| compound | space group | case | experiment | theory | volume [Å³/atom] |
|---|---|---|---|---|---|
| Mg2GeO4 | Fd-3m | - | volume 10.01 Å³/atom (diffraction) | SevenNet-l3i5 (machine-learned potential) | 10 |
| HfZr3SSe7 | P3m1 | - | - | PET-OMat-S+D3(BJ) (machine-learned potential) | 24 |
| monoclinic B2FeNi | P2_1/m, monoclinic | ε_[001] = +1.6%, uniaxial | - | PET-OMat-S (machine-learned potential) | 8 |
| hexagonal LaRu3Si2 | P6/mmm, hexagonal | P = 4 GPa | LaRu3Si2 (P63/m) at ambient pressure: volume 16.55 Å³/atom (diffraction) | DFT-PBE | 16 |
| tetragonal Ba2O6TaTi | P4/mmm, tetragonal | - | - | MACE-MPA-0 (machine-learned potential) | 14 |
| orthorhombic BInN2 | Pmmn, orthorhombic | - | - | rev-vdW-DF2 | 11 |
| SnWS4 | Imma | +1.5% biaxial strain in the (001) plane | - | DFT-r2SCAN | 23 |
| monoclinic AgAuNi4Sn4 | Pm, monoclinic | - | - | DFT (LDA) | 16 |
| wurtzite CSi | - | ε_[11-20] = -1%, uniaxial | unstrained CSi (P63mc): volume 10.34 Å³/atom (diffraction) | GFN1-xTB (tight binding) | 11 |
| trigonal Co3CuNi2 | P-3m1, trigonal | - | - | DFT-PBE | 11 |
| rhombohedral Ni2O6PtTe | R3, rhombohedral | ε_[11-20] = -0.8%, uniaxial | - | MACE-MPA-0 (machine-learned potential) | 12 |
| CuPt-ordered AlAs2Ga | R3m, rhombohedral | - | - | DFT-PBE | 24 |
| monoclinic IrNi3Si4 | Pm, monoclinic | - | - | optB86b-vdW | 13 |
| Mo6Al7 | R-3m | -0.8% uniaxial strain along [11-20] | - | DFT-PBEsol | 15 |
| Ga3AlSb4 | R3m | - | - | RPBE | 31 |
| cubic HfO6SnSr2 | Fm-3m, cubic | - | - | MACE-MPA-0 (machine-learned potential) | 14 |
| tetragonal O5SnW | I4mm, tetragonal | - | - | DFT-PBEsol | 19 |
| monoclinic FeMnNi | Cm, monoclinic | ε_[010] = +1.5%, uniaxial | - | MEAM (force field) | 12 |
| LiMg2 | P-3m1 | +0.75% uniaxial strain along [11-20] | - | MEAM (force field) | 22 |
| α-GaO4P | - | - | volume 12.60 Å³/atom (173 K, diffraction) | PBE+D3(BJ) | 13 |
| hexagonal C2GeTi | P6_3mc, hexagonal | -0.8% biaxial strain parallel to (0001) | - | DFT (LDA) | 12 |
| trigonal Ge2S3Sb2Se2 | P3m1, trigonal | - | - | rev-vdW-DF2 | 23 |
| HfTiC2 | Cm | - | - | DFT-PBE | 11 |
| 2H-Se2W | - | - | volume 20.15 Å³/atom (diffraction) | PBE+D3(BJ) | 20 |
| orthorhombic CGeHf2 | Imm2, orthorhombic | - | - | DFT-r2SCAN | 15 |
| monoclinic GeO7Sc2Si | Cm, monoclinic | +2.4% biaxial strain parallel to (010) | - | DFT-PBE | 13 |
| rhombohedral LiNaNbO6Ta | R3, rhombohedral | - | - | DFT (LDA) | 11 |
| tetragonal PbSe5Sn4 | I4/mmm, tetragonal | -1.2% biaxial strain parallel to (001) | - | DFT-PBE | 28 |
| hexagonal CaPd5 | P6/mmm, hexagonal | +1.6% biaxial strain parallel to (0001) | unstrained CaPd5 (P6/mmm): volume 16.15 Å³/atom (diffraction) | DFT-PBE | 19 |
| LN-type O3SnZn | - | - | - | MACE-MPA-0 (machine-learned potential) | 12 |
| In3Ga3Al2As8 | P3m1 | - | - | PET-OMat-S (machine-learned potential) | 26 |
| Ti4MoN3 | P63/mmc | - | - | GFN1-xTB (tight binding) | 12 |